With r2SCAN, we obtain for ZnSeO3 [Pnma] a wavenumber of the most intense Raman band of 750 cm⁻¹, an area fraction of the most intense Raman line in per cent of 54, a Raman efficiency (strongest line) of 700 ×10⁻⁹ per cm per sr, a total Raman scattering efficiency of 1300 ×10⁻⁹ per cm per sr and an orientationally averaged clamped-ion permittivity of 4.17.
Calculations on Na2CdGe2S6 [Cc] with r2SCAN yield a wavenumber of the most intense Raman band of 325 cm⁻¹, an area fraction of the most intense Raman line in per cent of 25, a Raman efficiency (strongest line) of 470 ×10⁻⁹ per cm per sr, a total Raman scattering efficiency of 1900 ×10⁻⁹ per cm per sr and an orientationally averaged clamped-ion permittivity of 4.38.
With r2SCAN, we obtain for pyrite-type MgSe2 a wavenumber of the most intense Raman band of 273 cm⁻¹, an area fraction of the most intense Raman line in per cent of 40, a Raman efficiency (strongest line) of 3400 ×10⁻⁹ per cm per sr, a total Raman scattering efficiency of 8600 ×10⁻⁹ per cm per sr and an orientationally averaged clamped-ion permittivity of 6.42.
Calculations on spinel ZnGa2O4 [Fd-3m] with r2SCAN yield a wavenumber of the most intense Raman band of 709 cm⁻¹, an area fraction of the most intense Raman line in per cent of 69, a Raman efficiency (strongest line) of 22 ×10⁻⁹ per cm per sr, a total Raman scattering efficiency of 31 ×10⁻⁹ per cm per sr and an orientationally averaged clamped-ion permittivity of 3.85. In experiments on it, the electronic permittivity is 3.78 (single crystal, infrared ellipsometry).
With r2SCAN, we obtain for BaSnGe3O9 [P-6c2] a wavenumber of the most intense Raman band of 504 cm⁻¹, an area fraction of the most intense Raman line in per cent of 32, a Raman efficiency (strongest line) of 92 ×10⁻⁹ per cm per sr, a total Raman scattering efficiency of 290 ×10⁻⁹ per cm per sr and an orientationally averaged clamped-ion permittivity of 3.03.
With r2SCAN, we obtain for Y2Si3O3N4 melilite a wavenumber of the most intense Raman band of 735 cm⁻¹, an area fraction of the most intense Raman line in per cent of 26, a Raman efficiency (strongest line) of 54 ×10⁻⁹ per cm per sr, a total Raman scattering efficiency of 210 ×10⁻⁹ per cm per sr and an orientationally averaged clamped-ion permittivity of 4.18.
With r2SCAN, we obtain for SrGe2O5 [P-1] a wavenumber of the most intense Raman band of 523 cm⁻¹, an area fraction of the most intense Raman line in per cent of 21, a Raman efficiency (strongest line) of 70 ×10⁻⁹ per cm per sr, a total Raman scattering efficiency of 330 ×10⁻⁹ per cm per sr and an orientationally averaged clamped-ion permittivity of 3.59.
With r2SCAN+rVV10 and r2SCAN, we obtain for MgGa2Te4 [I-42m] a wavenumber of the most intense Raman band of 106 cm⁻¹, an area fraction of the most intense Raman line in per cent of 43, a Raman efficiency (strongest line) of 6900 ×10⁻⁹ per cm per sr, a total Raman scattering efficiency of 16000 ×10⁻⁹ per cm per sr and an orientationally averaged clamped-ion permittivity of 8.03.